Computed values

Within GGA-PBEsol, Mg2RhGa [Fm-3m] is found to have a volume of 15.9 Å^3/atom. Within r2SCAN+rVV10, Rb3TaS4 [Pnma] is found to have a volume of 31.5 Å^3/atom. Within r2SCAN+rVV10, KNbSe2 [P63/mmc] is found to have a volume of 22.6 Å^3/atom. Experimentally, KNbSe2 (P63/mmc) has a volume of 22.34 Å³/atom (diffraction). BeBP3O10 [P21] was studied in r2SCAN+rVV10, where its volume equals 14.1 Å^3/atom. Within HSE06+D3, ordered W0.5Mo0.5Te2 [P-6m2] is found to have a volume of 23.1 Å^3/atom. Within r2SCAN+rVV10, ordered K0.52Na0.48Cl [C2/m] is found to have a volume of 26.4 Å^3/atom. Within r²SCAN, NaTiO5P [Cc] is found to have a volume of 11.3 Å^3/atom. SnThTl2Te4 [C2/m] was studied in r2SCAN+rVV10, where its volume equals 35.8 Å^3/atom. Within LDA, Nb2BiNaS4 [R-3m] is found to have a volume of 18.9 Å^3/atom. cadmium hexafluorozirconate (CdZrF6) [R-3] was studied in r2SCAN+rVV10, where its volume equals 14.9 Å^3/atom. zinc-blende mercury telluride was studied in r2SCAN+rVV10, where its volume equals 34.7 Å^3/atom. Experiment gives it a volume of 34.01 Å³/atom (diffraction). Within r²SCAN, WLi3O3N [I-43m] is found to have a volume of 9.0 Å^3/atom. MS2-lithium monoboride was studied in r2SCAN+rVV10, where its volume equals 11.1 Å^3/atom. Within r²SCAN, Ga2Zn2Te5 [Imm2] is found to have a volume of 30.7 Å^3/atom. CsSbSe2 [Cm] was studied in r²SCAN, where its volume equals 39.3 Å^3/atom. In experiments on CsSbSe2 (P21/c), the volume is 35.65 Å³/atom (diffraction). Within r²SCAN, barium azide (Ba(N3)2) [C2/m] is found to have a volume of 17.8 Å^3/atom. RhLu [Pm-3m] was studied in r²SCAN, where its volume equals 18.5 Å^3/atom. As measured, RhLu (Pm-3m) has a volume of 18.50 Å³/atom (diffraction). Mg26Ba7P7 [P4/mmm] was studied in GGA-PBEsol, where its volume equals 26.2 Å^3/atom. Within r²SCAN, Mo3InSe3 [P6_3/m] is found to have a volume of 22.8 Å^3/atom. BaSr2Sb2 [P-3m1] was studied in r2SCAN+rVV10, where its volume equals 42.0 Å^3/atom. Within r²SCAN, magnesium metastannate (MgSnO3) [Pna2_1] is found to have a volume of 10.8 Å^3/atom. Lu2CSb [P6_3/mmc] was studied in r²SCAN, where its volume equals 20.4 Å^3/atom. Within HSE, Hg2Cu2AsI3 [P-4m2] is found to have a volume of 31.7 Å^3/atom. Within r²SCAN, Pb2Pt3O8 [R-3m] is found to have a volume of 14.8 Å^3/atom. Within r²SCAN, In2HgSe2 [P-6m2] is found to have a volume of 32.4 Å^3/atom. Within r²SCAN, CuNi3MgCe [R3m] is found to have a volume of 14.4 Å^3/atom. Within r²SCAN, SrNaAs [P-62m] is found to have a volume of 27.1 Å^3/atom. Experiment gives it a volume of 27.04 Å³/atom (diffraction). YSbSe [P4/nmm] was studied in r²SCAN, where its volume equals 25.4 Å^3/atom. Ti2Nb8Cu [I4/mmm] was studied in r²SCAN, where its volume equals 17.2 Å^3/atom. PbNaSb [P6_3mc] was studied in r2SCAN+rVV10, where its volume equals 33.9 Å^3/atom. Yb3HgPbH2 [I4mm] was studied in r²SCAN, where its volume equals 20.2 Å^3/atom. BiLiCs2O4 [I-4] was studied in r²SCAN, where its volume equals 20.4 Å^3/atom.